DFT results

palladium cadmium phosphide PdCdP₄ (Pc) by PBEsol → theoretical Eg (direct) 0.472 eV
PtAu2NiSi4 (Pm) by MACE-MPA-0 (machine-learned potential) (remark: without LO-TO splitting) → highest phonon wavenumber at q = 0 (without LO–TO splitting) 350 cm-1
Mg₂Pb₃S₄Se (Imm2), biaxially strained by +2% in the (001) plane by PET-MAD-S 1.6 (machine-learned potential) → ΔE vs. the undeformed cell 5.832 meV/atom, mean in-plane stress (negative in compression) 1.927 GPa
lanthanum yttrium aluminum oxide La₂YAl₃O₉ (P-3m1) by LDA → directionally averaged hole effective mass (harmonic mean) 0.846 m₀
wurtzite boron monophosphide by PBE+D4 → elastic stiffness c13 21.04 GPa, elastic stiffness c33 478.3 GPa, elastic stiffness c44 140.3 GPa, Poisson's ratio (Voigt–Reuss–Hill average) 0.122, Vickers hardness HV from an empirical formula 25.96 GPa, longitudinal sound velocity vl (polycrystalline) 11.44 km s⁻¹ [experiment: BP (F-43m): Poisson's ratio 0.19; BP (cubic, F-43m): Knoop hardness 3200 kgf/mm² (298 K)]
rocksalt indium mononitride (Fm-3m) by AM05 → volume 12.8 A^3/atom [experiment: InN (P63mc): volume 15.39 Å³/atom (diffraction)]
LiNiGe₂O₆ (C222) by PBE+U → formation energy -1.79 eV atom⁻¹
ScAlN2 (P4/mmm), +2% uniaxial strain along [100], other dimensions held by PBEsol → ΔE vs. the undeformed cell 5.378 meV/atom, stress along the uniaxial loading direction (positive for tension) 9.198 GPa
BaK₃ intermetallic (Fm-3m) by r²SCAN → volume 74.3 A^3/atom
rocksalt titanium(III) nitride by WC → density of electronic states g(E) within roughly 0.2 eV on either side of the Fermi level 0.408 states/eV per atom, avg. Fermi velocity vF 7.253 10⁵ m/s, isotropic shear modulus μ (Hill approximation) 199.2 GPa, VRH Young's modulus 489.6 GPa, elastic stiffness c11 635.5 GPa, elastic stiffness c12 133.6 GPa [experiment: shear modulus 173 GPa (Brillouin scattering), Young's modulus 350 GPa, C11 625 GPa (cubic), C12 165 GPa (cubic)]
Li₄Mg₂SiSn (Cmm2) by MACE-MPA-0 (machine-learned potential) (remark: without LO-TO splitting) → highest phonon wavenumber at q = 0 (without LO–TO splitting) 397 cm-1
TaSi2CGe2 (P3m1), -1.5% biaxial strain in the (0001) plane by rSCAN → density of electronic states g(E) within roughly 0.4 eV on either side of the Fermi level 0.338 states/eV per atom
barium zirconium titanium oxide Ba₂Zr₂Ti₃O₁₂ (R-3), ε = +4.5% along [11-20], all other strain components zero by rigid-ion Morse (force field) → ΔE vs. the undeformed cell 15.29 meV/atom, stress along the uniaxial loading direction (positive for tension) 6.625 GPa
alpha-quartz silicon(IV) oxide by PBEsol → lowest zone-center optical phonon frequency (negative if imaginary) 121.3 cm-1, average high-frequency dielectric constant 2.481, mean long-wavelength refractive index 1.575, optical anisotropy Δn (ne − no) 0.010 [experiment: electronic permittivity 2.4 (α-quartz), refractive index 1.553 (quartz, at 589.3 nm, 293 K), size of the birefringence 0.009 (quartz, amethyst quartz)]
thorium indium telluride ThInTe (P4/nmm) by PET-OMat-S (machine-learned potential) → lowest zone-center optical phonon frequency (negative if imaginary) 50.85 cm-1
Si₂GeSn (P3m1), -2.25% [1-100] uniaxial strain by PBE → density of electronic states g(E) within roughly 0.2 eV on either side of the Fermi level 0.124 states/eV per atom